Simulation summary

PNO (Cc) by AM05 → transverse elastic wave velocity in the polycrystal 4.339 km/s, Debye temperature Θ_D from the average sound velocity 612.4 K
Ni2Mn (P-3m1) by DFT-LDA (remark: not the ground state; without LO-TO splitting) → highest-frequency Γ mode without LO–TO splitting 280 cm⁻¹
MgHF (Pmn2₁) by HSE06 hybrid DFT → computed minimum vertical band gap 6.348 eV, optical transition energy (median) 10.54 eV
La₂OsFeSi₄ (Amm2) by PET-OMat-S (machine-learned potential) → volume 18.7 Å3/atom
POCl3 (Pmn21), at 1.5 GPa by r²SCAN+D3(BJ) → optical transition energy (median) 10.65 eV
ordered NaBa₀.₅Sr₀.₅BO₃ (Cm), -2% isotropic strain within the (100) plane by HSE06+BSE → binding energy of the lowest Q = 0 exciton 0.781 eV, real part of the complex refractive index at 589 nm with excitonic effects 1.815
Ti₄CoNiAl₅ (Pm), -1% isotropic strain within the (010) plane by DFT (PBEsol) → computed E_gap 0.00 eV
Cu₃BiO₄ (P6₃/mmc) by r²SCAN+D3(BJ) (remark: doubtful) → formation energy -0.63 eV/atom
SnZnS₂ (P3m1) by r²SCAN+D3(BJ) → volume 23.5 Å3/atom
Au₂Se (P-3m1) by HSE06 hybrid DFT → DOS within ~0.2 eV of E_F 0.459 states/eV per atom, average v_F 9.450 10⁵ m/s
Ge₇Si₆C₃ (R3m) by r2SCAN meta-GGA → lattice parameter a 3.648 angstrom, unit cell dimension c 72.74 angstrom, ρ_calc 4.237 g/cc, mean nearest-neighbour (NN) spacing 2.175 angstrom, shortest C–X distance (X in the first shell) 1.987 angstrom, distance from carbon to the furthest atom in its first coordination sphere 2.189 angstrom
InS (P63/mmc), at 4 GPa by rev-vdW-DF2 → volume 24.3 Å3/atom [experiment: InS (Pnnm) at ambient pressure: volume = 23.29 Å³/atom (diffraction)]
Fe₂Te₃ (iron(III) telluride) (R-3) by BEEF-vdW → net magnetization 0.52 μB per atom
TmZnSn (P6₃/mmc) by DFT (PBEsol) → volume 21.8 Å3/atom
TaW4 (I4/m) by DFT (PBEsol) → elastic stiffness c33 508.1 GPa, elastic stiffness c44 129.1 GPa, Poisson's ratio (Hill) 0.299, polycrystalline P-wave velocity 5.048 km/s, transverse elastic wave velocity in the polycrystal 2.702 km/s, Debye temperature Θ_D from the average sound velocity 356.5 K [experiment: Ta0.20W0.80 (alloy, A2 (bcc), Im-3m): Debye temperature = 354 K (calorimetric, low-temperature limit)]
BaNiO₃ (barium nickelate) (P6₃mc), +2% biaxial strain parallel to (10-10), zero out-of-plane strain by DD-PBE0 → computed E_gap 2.95 eV